MgIr2CoC (space group P4/mmm) | HSE06 hybrid DFT | density of states within about 0.4 eV of the Fermi level 0.225 states/eV per atom | spin polarisation near the Fermi level -44.27 %
CdBr2, sheet, two layers, parallel, Br over Br | rev-vdW-DF2 | ionization energy 7.35 eV
SnSe2 (space group No. 122) | HSE06 hybrid DFT | volume 33.5 Å³ per atom; vs expt.: SnSe2 (P-3m1): volume 25.73 Å³/atom (diffraction)
Hf4Fe3Ir (space group No. 123) | BEEF-vdW | density of states within about 0.4 eV of the Fermi level 0.583 states/eV per atom | spin polarisation near the Fermi level 40.30 % | largest spin moment on one atom 0.629 μB | magnetocrystalline anisotropy (positive for an easy axis) -0.006 meV/atom | magnetocrystalline anisotropy per volume (positive for an easy axis) -0.060 MJ/m³ | orbital moment of the most magnetic element 0.012 μB
BiSeCl (space group P63mc) | r²SCAN+D3(BJ) | volume 29.7 Å³ per atom
ZrTaCo (space group No. 69) | r2SCAN meta-GGA | computed band gap 0.00 eV
V10PtRh (space group No. 51), 2 + 2 superlattice | DFT (PBEsol) | volume 13.0 Å³ per atom
CrN (space group Pnma) | r2SCAN meta-GGA | volume 8.1 Å³ per atom; vs expt.: CrN (Fm-3m): volume 8.92 Å³/atom (diffraction)